{"formula": "ferroelectric LiTaO3", "sg": "R3c", "case": "(0001) in-plane biaxial strain of +2.25%", "xc": "r2SCAN meta-GGA", "theoretical band gap [eV]": 4.14, "experimental value": "unstrained LiTaO3 (R3c): band gap 4.7 eV"}
{"formula": "Ga4SiO8", "sg": "C2/m", "xc": "DFT (PBE)", "theoretical band gap [eV]": 2.23}
{"formula": "Ru5Pt3Ni2", "sg": "P2/m", "case": "in the unit cell of Fe5Pt3Ni2", "xc": "DFT-LDA", "theoretical band gap [eV]": 0.00}
{"formula": "CaGa2", "sg": "P63/mmc", "case": "at 0.5 GPa", "xc": "r2SCAN meta-GGA", "theoretical band gap [eV]": 0.00}
{"formula": "cation-ordered wurtzite Zn3WN4", "case": "(100) in-plane biaxial strain of -2.4%", "xc": "PBE0@PBE", "theoretical band gap [eV]": 4.79, "experimental value": "unstrained Zn3WN4 (Pmn21): band gap 4.0 eV (powder, diffuse reflectance)"}
{"formula": "YScIn2N4", "sg": "Pmm2", "case": "uniaxial strain ∥ [100]: -0.8%", "xc": "HSE06 hybrid DFT", "theoretical band gap [eV]": 2.38}
{"formula": "CsCu2Cl3", "sg": "Cmcm", "xc": "PBEsol0", "theoretical band gap [eV]": 4.32, "experimental value": "CsCu2Cl3 (Cmcm): optical gap 4.33 eV (film, 90 K, optical absorption)"}
{"formula": "CaHF", "sg": "F-43m", "xc": "PBE0", "theoretical band gap [eV]": 7.29}